Calculated properties

Calculations on a trigonal In3As2Sb(11-20) slab (P3m1, no. 156) (6.6 Å film) with PBEsol yield a calculated band gap of 0.3 eV.
With PW91, we obtain for a rock-salt SiC(0 0 1) slab (Fm-3m, no. 225) (4.1 Å film) a density of states within about 0.2 eV of the Fermi energy of 0.527 states/eV per atom.
Calculations on an orthorhombic ordered Mg0.5Zn0.5F2(1 0 0) slab (Cmmm, no. 65) (13.4 Å film) with SevenNet-l3i5 (machine-learned potential) yield a surface energy of 0.5 J/m^2.
With MACE-MPA-0 (machine-learned potential), we obtain for an orthorhombic CuRuBC(0 1 0) slab (Amm2, no. 38) (3.5 Å film) a surface energy of 1.4 J/m^2.
Calculations on triclinic Al4GaInSc6N12 (P-1, no. 2) with PET-OMat-S (machine-learned potential) yield an atomic volume of 11 Å3/atom.
As measured, Be2CaGe2 (P4/nmm) has a volume of 16.03 Å³/atom (diffraction). Calculations on tetragonal Be2CaGe2 (P4/nmm, no. 129) with WC yield an atomic volume of 16 Å3/atom.
With r²SCAN, we obtain for a lonsdaleite Ge(11-20) slab (6.0 Å film, hydrogen-capped) an IP of 5.1 eV.
Experiment gives FeNi3 (Pm-3m) a saturation moment per atom of 1.183 μB (magnetic induction). Calculations on orthorhombic FeNi3 (Pmmn, no. 59) with r²SCAN yield a magnetic moment per atom of 1.2 μB/atom.
Calculations on a trigonal ordered Mg0.5Zn0.5O(11-20) slab (P3m1, no. 156) (9.9 Å film) with HSE06@PBE yield a conduction band minimum below the vacuum level of 3.5 eV.
Calculations on the (11-20) surface of Ba2PCl (R-3m) (4.6 Å film) with HSE06@PBE yield a calculated direct band gap of 1.922 eV.
As measured, ZrN (Fm-3m) has a shear modulus of 160 GPa, a Young's modulus of 510 GPa (fcc), a C11 of 471 GPa (295 K, neutron scattering), a C12 of 88 GPa (295 K, neutron scattering) and a C44 of 138 GPa (rock salt). With r²SCAN, we obtain for rock-salt ZrN (Fm-3m) a density of states within about 0.4 eV of the Fermi energy of 0.322 states/eV per atom, a G_VRH of 159.6 GPa, an E_Hill of 398.6 GPa, a C11 of 568.9 GPa, a C12 of 112.4 GPa and a C44 of 125.2 GPa.
With PBE, we obtain for trigonal Zn3Cd3S5Te (P3m1, no. 156) a calculated electronic gap between occupied and empty levels of 0.000 eV.
With PBE0+D3(BJ)-ATM, we obtain for monoclinic ordered Ta0.5Nb1.5O5 (Cm, no. 8) a calculated band gap of 3.7 eV.
Calculations on a neutral vacancy on the Ti sublattice in cubic Co4TiSc (F-43m, no. 216) (24-atom cell) with PBE (remark: doubtful) yield an average nearest-neighbor outward relaxation at the defect site of 0.004 Å and a maximum displacement of a host atom from its unrelaxed position of 0.375 Å.
Calculations on hexagonal ZnCu4 (P-6m2, no. 187) with PBEsol (remark: doubtful) yield a density of states within about 0.4 eV of the Fermi energy of 0.306 states/eV per atom.
When InTe (I4/mcm) is measured, the formation enthalpy is -71.2 kJ/mol, or -0.369 eV/atom (298.15 K, direct synthesis in a calorimetric bomb). Calculations on rock-salt InTe with PW91 (remark: doubtful: it includes the strain energy of another functional's geometry) yield an enthalpy of formation of -0.3 eV atom⁻¹.
With LDA, we obtain for a 2D form of monoclinic ordered W0.5Mo0.5Se2 (C2/m, no. 12) (1 layer) an IP of 5.5 eV.
With PBE, we obtain for an orthorhombic ordered ScTa0.5Nb0.5O4(0 1 0) slab (Cmmm, no. 65) (3.5 Å film) an IP of 6.4 eV.
With PBE, we obtain for neutral antisite Al on the As sublattice (site 3 of 4) in rhombohedral AlGa5As6 (R3, no. 146) (48-atom cell) (remark: doubtful) a net spin magnetization integrated over the cell of 0.491 Bohr magnetons and a highest spin magnetic moment among all atomic sites of 0.042 Bohr magnetons.
With PBE, we obtain for a tetragonal WLi4O4(1 0 1) slab (I4/m, no. 87) (5.9 Å film) an IP of 3.7 eV.
Calculations on a neutral vacancy on the Se sublattice (site 3 of 5) in trigonal Hf3SSe5 (P3m1, no. 156) (63-atom cell) with PBE+D3(BJ) yield an average nearest-neighbor outward relaxation at the defect site of 0.330 Å and a maximum displacement of a host atom from its unrelaxed position of 0.337 Å.
Calculations on rhombohedral MgSbSe3 (R-3, no. 148) with PET-MAD-S 1.6+D3(BJ) (machine-learned potential) yield an enthalpy of formation of -0.6 eV atom⁻¹.
Calculations on tetragonal AlCu (P4/mmm, no. 123) with PBE yield a density of states within about 0.2 eV of the Fermi energy of 0.346 states/eV per atom.
Calculations on a slab model of the (010) surface of PtSi (about 7 Å thick, with Pd for the outermost Pt) with r²SCAN yield an electron work function of 4.8 eV.
Calculations on monoclinic HfGeSi4N8 (Pm, no. 6) with r2SCAN+D3(BJ)-ATM (remark: doubtful: it includes the strain energy of another functional's geometry) yield an enthalpy of formation of -1.1 eV atom⁻¹.
With PBEsol, we obtain for a rhombohedral KAsF6(11-20) slab (R-3, no. 148) (3.7 Å film) an IP of 9.4 eV.
With LDA, we obtain for a trigonal Ta2CN(11-20) slab (P3m1, no. 156) (6.5 Å film) a density of states within about 0.2 eV of the Fermi energy of 0.443 states/eV per atom.
With PBEsol, we obtain for monoclinic TaHfSi4 (C2/m, no. 12) a density of states within about 0.4 eV of the Fermi energy of 0.390 states/eV per atom.
With r²SCAN, we obtain for a cubic CaB6(1 1 0) slab (Pm-3m, no. 221) (5.8 Å film) a surface energy of 3.1 J/m^2.
With PBEsol, we obtain for rhombohedral In3ScO6 (R32, no. 155) an atomic volume of 13 Å3/atom.
Calculations on a neutral vacancy on the Cd sublattice in zinc-blende CdTe (F-43m, no. 216) (32-atom cell) with PBE (remark: doubtful: the moment doesn't fit the electron count, so bands are partly filled on this k-mesh) yield a net spin magnetization integrated over the cell of 0.750 Bohr magnetons and a highest spin magnetic moment among all atomic sites of 0.083 Bohr magnetons.
With HSE06@PBE, we obtain for a rhombohedral AlBAs2(11-20) slab (R3m, no. 160) (16.7 Å film) a calculated band gap of 0.9 eV.